Computed values

When BiInNi₂ (No. 31) is calculated with GGA-PBEsol, the volume is 16.9 A^3/atom. When a Cl-on-S substitution in a sheet of SSeSn (dopant: Cl, 8.33%) is calculated with GGA-PBEsol (remark: doubtful: the k-mesh, or the interpolation on it, may be too coarse), the electron work function is 5.41 eV. When a sheet of Hf2SSe3 (Pm) (2 layers) is calculated with r²SCAN+rVV10, the hole effective mass mh* harmonically averaged over directions is 0.208 mₑ. We ran DFT-LDA on a neutral S-on-Se antisite defect in Ge₂SSe (No. 31) (32-atom cell, μi = μi(pure element)) (remark: doubtful: it includes the strain energy of another functional's geometry) and found that its formation enthalpy is -0.23 eV. We ran revPBE on the (110) surface plane of rock-salt indium(III) phosphide (5.8 Å thick) and found that its electron work function is 4.47 eV. In the lab, InP (F-43m) shows a work function of 4.65 eV ((110) face). When a Ga-on-Mn substitution in manganese(II) sulfide (No. 119) (1-in-16 replacement) is calculated with r²SCAN+rVV10 (remark: doubtful: it includes the strain energy of another functional's geometry), the substitutional energy is 1.79 eV. When a neutral Cl interstitial in vacancy-ordered double perovskite Rb2TeCl6 (Fm-3m) (36-atom cell, from the pure elements) is calculated with PET-OMat-S (machine-learned potential), the formation enthalpy is 0.72 eV. We ran GGA-PBEsol on a neutral Br interstitial in Br₃Cs₂Ge₂I₃ (No. 8) (30 atoms per supercell) and found that its maximum atomic displacement in the host lattice is 1.088 Å.